With r2SCAN0, we obtain for Ca2AgAu3Si2S8 (space group P2) a median optical transition energy of 7.659 eV.
Calculations on a neutral Au antisite on the Bi site in monoclinic AuAgBiSe3 (space group P21/m, no. 11) (24-atom cell) with r2SCAN+rVV10 yield a density of electronic states g(E) within roughly 0.4 eV on either side of the Fermi level of 0.428 states/eV per atom.
With HSE, we obtain for monoclinic Sr2Pd3AuSnGe3 (space group Cm, no. 8) a computed VBM–CBM gap of 0.00 eV.
Calculations on substitutional H on the N site in trigonal molybdenum mononitride (space group P3m1, no. 156) (1 in 18) with r²SCAN yield a density of electronic states g(E) within roughly 0.4 eV on either side of the Fermi level of 0.484 states/eV per atom.
Calculations on Cu2SiS3 (space group Fdd2) with GGA-PBEsol yield an atomic volume of 17.1 A^3/atom.
With HISS, we obtain for tetragonal Zr8Au (space group I4/mmm, no. 139) a density of electronic states g(E) within roughly 0.2 eV on either side of the Fermi level of 0.873 states/eV per atom.
Calculations on substitutional Sb on the Sn site (site 4 of 5) in orthorhombic Sn5Ge3O8 (space group Pmm2, no. 25) (1 in 10) with GGA-PBEsol (remark: doubtful: it includes the strain energy of another functional's geometry) yield an energy of substitution of 1.32 eV.
With r2SCAN+rVV10, we obtain for WMoS2Se2 (space group Pmm2) a lattice parameter a of 3.235 Å, a unit-cell edge length b of 12.79 Å and a c of 5.604 Å.
Calculations on a neutral Se monovacancy in tetragonal Cd5Se4Te (space group I-4, no. 82) (30-atom cell) with r²SCAN yield a computed width of the largest electronic gap close to EF of 1.572 eV and a computed energy gap between occupied and unoccupied states of 1.572 eV. When CdSe0.8Te0.2 (alloy, P63mc) is measured, the band gap is 1.56 eV (film, optical absorption).
Calculations on PdPt3Ni4Sn8 (space group I4mm) with GGA-PBEsol yield an atomic volume of 17.7 A^3/atom.
With GGA-PBEsol, we obtain for a (101)-oriented surface of tetragonal Ba4Mg3 (space group I4/mmm, no. 139) (4.2 Å film) a nearest-neighbor distance averaged over all atoms of 3.639 Å, a slab thickness between the outermost nuclei of 4.783 Å and a minimum distance between any two atoms of 3.272 Å.
With r²SCAN, we obtain for the (010) surface of AgHg2InS4 (space group Cm) (8.2 Å film) a surface energy σ of 0.27 J/m2.